At the PBE level, GdNa₃I₆ [C2/m] shows a largest atomic moment of 6.91 μB, a magnetisation of 0.20 T and a lead of parallel spins over the best other order of 0.0 meV per magnetic atom.
According to r²SCAN, PtEuGe [P2₁3] has a largest atomic moment of 6.82 μB, a magnetisation of 1.16 T, a size of the spin polarisation at Fermi level of 63 % and a lead of parallel spins over the best other order of 1 meV per magnetic atom.
At the r2SCAN+U level, K3FeO4 [Pnma] shows a largest atomic moment of 2.31 μB, a magnetisation of 0.26 T and a lead of parallel spins over the best other order of 2 meV per magnetic atom.
At the r²SCAN level, Cr₄FeCoS₈ [F-43m] shows a largest atomic moment of 3.25 μB and a magnetisation of 0.24 T.
At the r2SCAN+U level, V₂Sr₅Ba₂O₁₁ [I4/mmm] shows a largest atomic moment of 0.76 μB, a magnetisation of 0.00 T and a lead of parallel spins over the best other order of -68 meV per magnetic atom.
At the r2SCAN+U level, Ba2FeTiO6 [I4/mmm] shows a largest atomic moment of 3.71 μB, a magnetisation of 0.37 T, a size of the spin polarisation at Fermi level of 86 % and a lead of parallel spins over the best other order of 13 meV per magnetic atom.
According to r²SCAN, BaLaMnO4 [I4mm] has a largest atomic moment of 3.06 μB, a magnetisation of 0.00 T and a lead of parallel spins over the best other order of -10 meV per magnetic atom.
At the r2SCAN+rVV10 level, Pt₃MnK₂Se₆ [R-3m] shows a largest atomic moment of 3.31 μB, a magnetisation of 0.00 T and a lead of parallel spins over the best other order of -14 meV per magnetic atom.
At the r2SCAN+U+rVV10 level, rhombohedral CrCl3 [R-3] (remark: the magnetic order is undecided) shows a largest atomic moment of 2.74 μB, a magnetisation of 0.39 T and a lead of parallel spins over the best other order of 0.0 meV per magnetic atom. As measured, CrCl3 (R-3) has an ordered moment of 2.86 μB (for Cr, at 5.5 K, by neutron diffraction, on a single crystal) and a saturation magnetisation of 0.39 T (BiI3 type).
According to r2SCAN+rVV10, Pd₂MnZn₂O₈ [C2/m] has a largest atomic moment of 2.52 μB, a magnetisation of 0.00 T and a lead of parallel spins over the best other order of -1 meV per magnetic atom.
According to PBE, Gd₂CSe [P6₃mc] has a largest atomic moment of 6.89 μB, a magnetisation of 0.00 T and a lead of parallel spins over the best other order of -2 meV per magnetic atom.
According to r2SCAN+U, Fe₂BeO₄ [Pnma] has a largest atomic moment of 3.98 μB, a magnetisation of 0.00 T and a lead of parallel spins over the best other order of -139.4 meV per magnetic atom.